{"compound": "GaAgSSe", "space_group": "#6", "method": "DFT (PBEsol)", "remark": "doubtful", "lattice parameter a [Å]": 3.856, "⟨dNN⟩ [Å]": 2.510}
{"compound": "SiGe3", "space_group": "P3m1", "system": "-1.5% biaxial strain in the (0001) plane", "method": "DFT-LDA", "lattice parameter a [Å]": 3.862, "lattice parameter c [Å]": 12.94, "crystallographic density Dx [g/cm3]": 4.888, "⟨dNN⟩ [Å]": 2.376, "minimum first-shell distance around Ge [Å]": 2.368, "maximum distance from Ge to its first-shell neighbors [Å]": 2.435}
{"compound": "thallium bismuth sulfide (TlBiS₂)", "space_group": "#166", "experiment": "a = 4.1, c = 21.9 Å (x-ray diffraction)", "method": "r2SCAN meta-GGA", "lattice parameter a [Å]": 4.121, "lattice parameter c [Å]": 22.27, "crystallographic density Dx [g/cm3]": 7.261, "⟨dNN⟩ [Å]": 2.937, "minimum first-shell distance around S [Å]": 2.848, "maximum distance from S to its first-shell neighbors [Å]": 3.205}
{"compound": "AlGaInP₃", "space_group": "#156", "system": "(0001)-plane biaxial strain: +1%", "method": "DFT (PBEsol)", "lattice parameter a [Å]": 3.995, "lattice parameter c [Å]": 9.652, "crystallographic density Dx [g/cm3]": 3.789, "⟨dNN⟩ [Å]": 2.390, "minimum first-shell distance around P [Å]": 2.347, "maximum distance from P to its first-shell neighbors [Å]": 2.547}
{"compound": "B1 lithium fluoride", "system": "at a pressure of 10 GPa", "experiment": "LiF (Fm-3m) at ambient pressure: a = 4.017 Å, density 2.6406 g/cm³ (293 K)", "method": "r2SCAN meta-GGA", "lattice parameter a [Å]": 3.848, "crystallographic density Dx [g/cm3]": 3.025, "⟨dNN⟩ [Å]": 1.924, "minimum first-shell distance around F [Å]": 1.924, "maximum distance from F to its first-shell neighbors [Å]": 1.924, "volume change [%]": -9.568}
{"compound": "ordered Cd₀.₇₅Hg₀.₂₅Te", "space_group": "#8", "system": "(100)-plane biaxial strain: +1%", "method": "DFT (PBEsol)", "lattice parameter a [Å]": 15.12, "b lattice parameter [Å]": 4.646, "lattice parameter c [Å]": 8.036, "crystallographic density Dx [g/cm3]": 6.269, "⟨dNN⟩ [Å]": 2.817, "minimum first-shell distance around Te [Å]": 2.815}
{"compound": "MgCaAsI", "space_group": "#25", "system": "(001)-plane biaxial strain: +0.5%", "method": "DFT (PBEsol)", "lattice parameter a [Å]": 4.521, "b lattice parameter [Å]": 4.737, "lattice parameter c [Å]": 6.701, "crystallographic density Dx [g/cm3]": 3.080, "⟨dNN⟩ [Å]": 2.724, "minimum first-shell distance around I [Å]": 3.061}
{"compound": "HgCo₂Y₂", "space_group": "#127", "method": "DFT (PBE)", "lattice parameter a [Å]": 7.126, "lattice parameter c [Å]": 3.911}
{"compound": "CaV2O6", "space_group": "Fm-3m", "method": "r2SCAN meta-GGA", "lattice parameter a [Å]": 7.409, "crystallographic density Dx [g/cm3]": 3.887, "⟨dNN⟩ [Å]": 1.937}
{"compound": "Mn₂AsP₂", "space_group": "#194", "system": "(11-20)-plane biaxial strain: +0.75%", "method": "rev-vdW-DF2", "lattice parameter a [Å]": 2.989, "lattice parameter c [Å]": 16.96, "crystallographic density Dx [g/cm3]": 6.289, "⟨dNN⟩ [Å]": 2.301, "minimum first-shell distance around As [Å]": 2.465, "maximum distance from As to its first-shell neighbors [Å]": 2.474}
{"compound": "beta-quartz silica", "system": "-2.4% uniaxial strain parallel to [1-100]", "experiment": "unstrained SiO2 (high quartz (hexagonal, called α in source), P6222): density 2.533 g/cm³ (high-temperature form); unstrained SiO2 (β-quartz, P6222): a = 5.01, c = 5.446 Å", "method": "DFT (PBEsol)", "lattice parameter a [Å]": 4.999, "lattice parameter c [Å]": 5.635, "crystallographic density Dx [g/cm3]": 2.421, "⟨dNN⟩ [Å]": 1.614, "minimum first-shell distance around O [Å]": 1.613, "maximum distance from O to its first-shell neighbors [Å]": 1.617}
{"compound": "CdAs", "space_group": "Pbca", "experiment": "a = 5.993, b = 7.819, c = 8.011 Å (powder, X-ray diffraction, on the paper's own axes), density 6.63 g/cm³ (orthorhombic)", "method": "DFT (PBE)", "lattice parameter a [Å]": 6.106, "b lattice parameter [Å]": 7.937, "lattice parameter c [Å]": 8.170, "crystallographic density Dx [g/cm3]": 6.285, "⟨dNN⟩ [Å]": 2.577}